Calculated properties

Calculations on zinc-blende LiI in F-43m with DFT (LDA) yield a transverse sound velocity v_t of the polycrystalline aggregate of 1.169 km/s and a Debye temperature Θ_D from the average sound velocity of 126.5 K. In the lab, LiI (Fm-3m) shows a transverse speed of sound of 1.608 km/s (isotropic speed). In the lab, LiI (NaCl structure, Fm-3m) shows a Debye temperature of 177 K (298 K, from elastic constants, from room-temperature elastic constants). Calculations on tetragonal intermetallic RuPd in P4/mmm with DFT-PBEsol yield a transverse sound velocity v_t of the polycrystalline aggregate of 3.208 km/s and a Debye temperature Θ_D from the average sound velocity of 443.6 K.